Computed values

| formula | symmetry | functional | volume [Å³/atom] | measured |
|---|---|---|---|---|
| cristobalite-type aluminum orthophosphate | I-4 | HSE06 | 16.0 | AlPO4 (P3221): volume 12.88 Å³/atom (298 K, diffraction) |